Calculated properties

In experiments on unstrained SnTe (Fm-3m), the volume is 31.11 Å³/atom (diffraction). With HISS+SOC, we obtain for cubic SnTe (uniaxial strain ε = +3% along [110]) a volume of 32.3 Å^3/atom.